DFT results

Task: estimate the HSE06 result for the cobalt nickel silicide CoNiSi2 (P21/m) (superlattice, 2/2 stacking).
Answer: net spin moment 0.2 μB per atom

Task: estimate the v2-sregTM result for the Ti-Mn-Cr compound Ti4MnCr (Cmme) (superlattice, 2/2 stacking).
Answer: net spin moment 0.3 μB per atom

Q: What does WC give for full-Heusler MnCo2Sn?
A: The net spin moment is 1.3 μB per atom.
Experimentally, it has a saturation moment per atom of 1.27 μB (saturation magnetisation).

Task: estimate the PBEsol+U result for Ce2Se2BrCl (P-4m2) (superlattice, 1/1 stacking).
Answer: net spin moment 0.3 μB per atom

Q: What does MS1 give for the Mo-Ni-Cu compound MoNi3Cu4 (P-4m2)?
A: The net spin moment is 0.2 μB per atom.

Q: What does MGGAC give for the chromium arsenide Cr2As (Fm-3m) (remark: not the ground state)?
A: The net spin moment is 2.1 μB per atom.

Task: estimate the r²SCAN result for the Hf-Zr-Mn-Fe compound Hf2Zr2MnFe3 (P4mm) (superlattice, 2/2 stacking).
Answer: net spin moment 0.6 μB per atom

Task: estimate the WC result for the Fe-Co-Ni-W compound Fe2CoNi4W (P4/mmm) (superlattice, 1/1 stacking).
Answer: net spin moment 0.8 μB per atom

Task: estimate the LAK result for Cr2Co2SiGe (P-3m1) (2 + 2 superlattice).
Answer: net spin moment 1.1 μB per atom

Task: estimate the PBEsol result for the Co-Pt-Cu-Ni compound Co4Pt2Cu3Ni3 (Pmm2) (superlattice, 1/1 stacking).
Answer: net spin moment 0.8 μB per atom

Task: estimate the LDA result for Ti4CrWAl2Ga2 (Pm) (4 + 4 superlattice) (remark: doubtful: differences from other cells or methods may come from unequal k-meshes, smearings or other settings).
Answer: net spin moment 0.2 μB per atom

Q: What does rSCAN give for the chromium iron silicide CrFeSi2 (Fm-3m)?
A: The net spin moment is 0.4 μB per atom.

Q: What does LDA (VWN) give for face-centered cubic Ni?
A: The net spin moment is 0.6 μB per atom.
Measurements on it find a saturation moment per atom of 0.62 μB (fcc).

Task: estimate the PBEsol result for the Fe-Al compound Fe3Al (Pm-3n).
Answer: net spin moment 1.6 μB per atom
In the lab, Fe3Al (Fm-3m) shows a saturation moment per atom of 1.3 μB.

Q: What does HISS give for the Co-Ag-Cu compound CoAgCu4 (Amm2) (superlattice, 1/1 stacking)?
A: The net spin moment is 0.3 μB per atom.

Q: What does r²SCAN give for the V-Fe-Ni-Pt compound VFe2NiPt (P2/m) (superlattice, 1/1 stacking) (remark: doubtful)?
A: The net spin moment is 0.9 μB per atom.